Simulation summary

Ba2SrZn3In9 (Fmm2, No. 42) was studied in PET-MAD-S 1.6 (machine-learned potential), where its G_H equals 26.98 GPa, its VRH-averaged elastic modulus E equals 67.23 GPa, its VRH Poisson's ratio equals 0.246, its longitudinal sound velocity v_l (polycrystalline) equals 3.494 km s⁻¹, its polycrystalline transverse sound velocity equals 2.028 km s⁻¹ and its elastic-constant Debye temperature T_D equals 223.7 K. Within rev-vdW-DF2, CoCl3 (R-3, No. 148) is found to have a G_H of 16.07 GPa, a VRH-averaged elastic modulus E of 40.57 GPa, an elastic stiffness coefficient c11 of 95.16 GPa, an elastic stiffness coefficient c12 of 26.04 GPa and an elastic stiffness coefficient c13 of 8.19 GPa. Pb2Si7C (R3m, No. 160) was studied in PET-OMat-S (machine-learned potential), where its G_H equals 39.69 GPa, its VRH-averaged elastic modulus E equals 100.1 GPa, its elastic stiffness coefficient c11 equals 126.8 GPa, its elastic stiffness coefficient c12 equals 41.92 GPa, its elastic stiffness coefficient c13 equals 37.12 GPa and its elastic stiffness coefficient c33 equals 143.8 GPa. Within PET-OMat-S (machine-learned potential), K2ThF6 (P-62m, No. 189) is found to have a G_H of 19.44 GPa, a VRH-averaged elastic modulus E of 50.65 GPa, an elastic stiffness coefficient c11 of 65.16 GPa, an elastic stiffness coefficient c12 of 31.81 GPa, an elastic stiffness coefficient c13 of 19.57 GPa and an elastic stiffness coefficient c33 of 120.1 GPa. Within PET-OMat-S (machine-learned potential), PdCu4Ni2 (P-1, No. 2) is found to have a G_H of 59.82 GPa, a VRH-averaged elastic modulus E of 160.1 GPa, a VRH Poisson's ratio of 0.338, a longitudinal sound velocity v_l (polycrystalline) of 5.087 km s⁻¹, a polycrystalline transverse sound velocity of 2.517 km s⁻¹ and an elastic-constant Debye temperature T_D of 367.3 K. Within PET-OMat-S (machine-learned potential), Ni9AlSn2 (I4/mmm) (I4/mmm order with 67% unlike pairs) is found to have a G_H of 77.55 GPa, a VRH-averaged elastic modulus E of 201.7 GPa, an ω_max(Γ) of the simulation cell of 297.2 cm^-1, a total energy with respect to the P4/mmm-ordered phase of 9.403 meV per atom, a VRH Poisson's ratio of 0.300 and a longitudinal sound velocity v_l (polycrystalline) of 5.536 km s⁻¹. Within SevenNet-0 (machine-learned potential), LaEuAg2Cu2Ge4 (C222, No. 21) is found to have a G_H of 23.93 GPa, a VRH-averaged elastic modulus E of 65.08 GPa, a VRH Poisson's ratio of 0.360, a longitudinal sound velocity v_l (polycrystalline) of 3.759 km s⁻¹, a polycrystalline transverse sound velocity of 1.759 km s⁻¹ and an elastic-constant Debye temperature T_D of 217.8 K. VAg3 (Pm-3m) was studied in PET-OMat-S (machine-learned potential), where its G_H equals 22.81 GPa, its VRH-averaged elastic modulus E equals 63.41 GPa, its elastic stiffness coefficient c11 equals 107.0 GPa, its elastic stiffness coefficient c12 equals 90.74 GPa, its elastic stiffness coefficient c44 equals 44.04 GPa and its VRH Poisson's ratio equals 0.390. Hg6TeS5 (P31m, No. 157) was studied in DFT (LDA), where its G_H equals 12.22 GPa, its VRH-averaged elastic modulus E equals 34.52 GPa, its elastic stiffness coefficient c11 equals 82.73 GPa, its elastic stiffness coefficient c33 equals 94.38 GPa, its elastic stiffness coefficient c44 equals 10.84 GPa and its VRH Poisson's ratio equals 0.413. SrTl2As2 (R-3m, No. 166) was studied in SevenNet-l3i5 (machine-learned potential), where its G_H equals 10.61 GPa, its VRH-averaged elastic modulus E equals 28.12 GPa, its elastic stiffness coefficient c11 equals 48.69 GPa, its elastic stiffness coefficient c12 equals 16.95 GPa, its elastic stiffness coefficient c13 equals 16.04 GPa and its elastic stiffness coefficient c33 equals 45.50 GPa. CoNi7 (I4/mmm) was studied in EAM (force field), where its G_H equals 82.66 GPa, its VRH-averaged elastic modulus E equals 215.0 GPa, its elastic stiffness coefficient c11 equals 241.5 GPa, its elastic stiffness coefficient c12 equals 149.1 GPa, its elastic stiffness coefficient c13 equals 149.0 GPa and its elastic stiffness coefficient c33 equals 241.4 GPa. Ni3AuS (Pm-3m, No. 221) was studied in DFT-PBEsol, where its G_H equals 35.79 GPa, its VRH-averaged elastic modulus E equals 99.96 GPa, its elastic stiffness coefficient c11 equals 356.7 GPa, its elastic stiffness coefficient c12 equals 63.13 GPa, its elastic stiffness coefficient c44 equals 5.78 GPa and its VRH Poisson's ratio equals 0.397. Within MACE-MPA-0 (machine-learned potential), La2Mo2Al2C (C2/m, No. 12) is found to have a G_H of 35.57 GPa, a VRH-averaged elastic modulus E of 94.27 GPa, a VRH Poisson's ratio of 0.325, a longitudinal sound velocity v_l (polycrystalline) of 4.669 km s⁻¹, a polycrystalline transverse sound velocity of 2.377 km s⁻¹ and an elastic-constant Debye temperature T_D of 291.2 K. Within MACE-MPA-0 (machine-learned potential), Co2PtNi9 (P4/mmm, No. 123) is found to have a G_H of 102.6 GPa, a VRH-averaged elastic modulus E of 266.8 GPa, an elastic stiffness coefficient c11 of 313.4 GPa, an elastic stiffness coefficient c12 of 176.4 GPa, an elastic stiffness coefficient c13 of 176.6 GPa and an elastic stiffness coefficient c33 of 311.2 GPa. NaZnBiSb (I4/mmm, No. 139) was studied in PET-OMat-S (machine-learned potential), where its G_H equals 7.53 GPa, its VRH-averaged elastic modulus E equals 20.39 GPa, its elastic stiffness coefficient c11 equals 63.19 GPa, its elastic stiffness coefficient c12 equals 44.12 GPa, its elastic stiffness coefficient c13 equals 15.03 GPa and its elastic stiffness coefficient c33 equals 14.43 GPa. Al2SnTe (I-42d, No. 122) was studied in SevenNet-0 (machine-learned potential), where its G_H equals 11.83 GPa, its VRH-averaged elastic modulus E equals 32.33 GPa, its elastic stiffness coefficient c11 equals 53.03 GPa, its elastic stiffness coefficient c12 equals 33.44 GPa, its elastic stiffness coefficient c13 equals 34.37 GPa and its elastic stiffness coefficient c33 equals 52.73 GPa. CsCdCl2Br (P4/mmm, No. 123) was studied in BLYP, where its G_H equals 11.22 GPa, its VRH-averaged elastic modulus E equals 29.10 GPa, its elastic stiffness coefficient c11 equals 42.76 GPa, its elastic stiffness coefficient c12 equals 16.65 GPa and its elastic stiffness coefficient c13 equals 13.63 GPa. NiAg3 (P63/mmc) was studied in EAM (force field), where its G_H equals 35.07 GPa, its VRH-averaged elastic modulus E equals 95.41 GPa, its elastic stiffness coefficient c11 equals 174.1 GPa, its elastic stiffness coefficient c12 equals 99.73 GPa, its elastic stiffness coefficient c13 equals 76.37 GPa and its elastic stiffness coefficient c33 equals 171.9 GPa. Within SevenNet-l3i5 (machine-learned potential), Cs3KRb2Te6 (Imm2, No. 44) (remark: doubtful: it relaxed to a cell whose proportions differ from the given one's by over 8%) is found to have a G_H of 2.83 GPa, a VRH-averaged elastic modulus E of 7.47 GPa, a VRH Poisson's ratio of 0.319, a longitudinal sound velocity v_l (polycrystalline) of 1.750 km s⁻¹, a polycrystalline transverse sound velocity of 0.903 km s⁻¹ and an elastic-constant Debye temperature T_D of 79.26 K. Within SevenNet-l3i5 (machine-learned potential), Cr4TiSe8 (P-3m1, No. 164) is found to have a G_H of 28.40 GPa, a VRH-averaged elastic modulus E of 71.12 GPa, an elastic stiffness coefficient c11 of 90.82 GPa, an elastic stiffness coefficient c12 of 32.81 GPa, an elastic stiffness coefficient c13 of 29.57 GPa and an elastic stiffness coefficient c33 of 69.17 GPa. Within PET-OMat-S (machine-learned potential), L12 Ni3Ge (Pm-3m, No. 221) is found to have a G_H of 87.68 GPa, a VRH-averaged elastic modulus E of 227.9 GPa, an elastic stiffness coefficient c11 of 275.1 GPa, an elastic stiffness coefficient c12 of 147.1 GPa, an elastic stiffness coefficient c44 of 108.3 GPa and a VRH Poisson's ratio of 0.300. Measurements on it find a C11 of 263 GPa (L12), a C12 of 143 GPa (single crystal) and a C44 of 103 GPa (single crystal). Within MACE-MPA-0 (machine-learned potential), Ta3CrW2C3 (P3m1, No. 156) is found to have a G_H of 117.8 GPa, a VRH-averaged elastic modulus E of 310.7 GPa, an elastic stiffness coefficient c11 of 470.5 GPa, an elastic stiffness coefficient c12 of 190.9 GPa, an elastic stiffness coefficient c13 of 188.1 GPa and an elastic stiffness coefficient c33 of 496.7 GPa. VW8 (I4/mmm, No. 139) was studied in SevenNet-0 (machine-learned potential), where its G_H equals 32.93 GPa, its VRH-averaged elastic modulus E equals 95.32 GPa, its elastic stiffness coefficient c11 equals 362.7 GPa, its elastic stiffness coefficient c12 equals 266.7 GPa, its elastic stiffness coefficient c13 equals 270.7 GPa and its elastic stiffness coefficient c33 equals 366.0 GPa. Within DFT-r2SCAN, MnRu2Al3 (P4/mmm, No. 123) (remark: doubtful) is found to have a G_H of 110.2 GPa, a VRH-averaged elastic modulus E of 270.1 GPa, an elastic stiffness coefficient c11 of 290.8 GPa, an elastic stiffness coefficient c12 of 106.6 GPa, an elastic stiffness coefficient c13 of 98.78 GPa and an elastic stiffness coefficient c33 of 285.3 GPa. Ag2InO4 (I4_1/a, No. 88) was studied in MACE-MPA-0 (machine-learned potential), where its G_H equals 39.22 GPa, its VRH-averaged elastic modulus E equals 106.2 GPa, its elastic stiffness coefficient c11 equals 204.4 GPa, its elastic stiffness coefficient c12 equals 104.0 GPa, its elastic stiffness coefficient c13 equals 78.93 GPa and its elastic stiffness coefficient c33 equals 169.2 GPa. Within MACE-MPA-0 (machine-learned potential), La6In3PSe2 (C2/m, No. 12) is found to have a G_H of 20.73 GPa, a VRH-averaged elastic modulus E of 54.58 GPa, a VRH Poisson's ratio of 0.317, a longitudinal sound velocity v_l (polycrystalline) of 3.581 km s⁻¹, a polycrystalline transverse sound velocity of 1.855 km s⁻¹ and an elastic-constant Debye temperature T_D of 196.0 K. NaCdPS4 (I-4, No. 82) was studied in SevenNet-0 (machine-learned potential), where its G_H equals 4.14 GPa, its VRH-averaged elastic modulus E equals 11.68 GPa, its elastic stiffness coefficient c11 equals 29.69 GPa, its elastic stiffness coefficient c12 equals 16.43 GPa, its elastic stiffness coefficient c13 equals 19.83 GPa and its elastic stiffness coefficient c33 equals 25.37 GPa. BeZnHg4S2Se4 (Cm, No. 8) was studied in PET-OMat-S (machine-learned potential), where its G_H equals 19.56 GPa, its VRH-averaged elastic modulus E equals 52.03 GPa, its VRH Poisson's ratio equals 0.330, its longitudinal sound velocity v_l (polycrystalline) equals 3.358 km s⁻¹, its polycrystalline transverse sound velocity equals 1.690 km s⁻¹ and its elastic-constant Debye temperature T_D equals 192.0 K. Within PET-MAD-S 1.6 (machine-learned potential), LaPtAuCd2 (P4/nmm, No. 129) is found to have a G_H of 25.13 GPa, a VRH-averaged elastic modulus E of 68.46 GPa, an elastic stiffness coefficient c11 of 106.7 GPa, an elastic stiffness coefficient c12 of 78.28 GPa, an elastic stiffness coefficient c13 of 64.60 GPa and an elastic stiffness coefficient c33 of 117.5 GPa. V4Mo3Co (P4/mmm, No. 123) was studied in PET-OMat-S (machine-learned potential), where its G_H equals 58.16 GPa, its VRH-averaged elastic modulus E equals 159.7 GPa, its elastic stiffness coefficient c11 equals 325.7 GPa, its elastic stiffness coefficient c12 equals 154.2 GPa, its elastic stiffness coefficient c13 equals 143.6 GPa and its elastic stiffness coefficient c33 equals 345.6 GPa. Within PET-OMAD-S (machine-learned potential), ZrPtPb (F-43m, No. 216) is found to have a G_H of 55.37 GPa, a VRH-averaged elastic modulus E of 145.5 GPa, an elastic stiffness coefficient c11 of 191.2 GPa, an elastic stiffness coefficient c12 of 99.53 GPa, an elastic stiffness coefficient c44 of 62.83 GPa and a VRH Poisson's ratio of 0.314. SrPd2GeP (I4mm, No. 107) was studied in SevenNet-l3i5 (machine-learned potential), where its G_H equals 29.29 GPa, its VRH-averaged elastic modulus E equals 78.56 GPa, its elastic stiffness coefficient c11 equals 131.2 GPa, its elastic stiffness coefficient c12 equals 41.88 GPa, its elastic stiffness coefficient c13 equals 70.03 GPa and its elastic stiffness coefficient c33 equals 116.0 GPa.